Computed values

Measurements on NiWO4 (P2/c) find an ordered moment of 2.25 μB (for Ni, by neutron diffraction, on a single crystal). At the B3LYP level, NiWO4 [P2/c] shows a spin moment per Ni atom of 1.70 Bohr magnetons.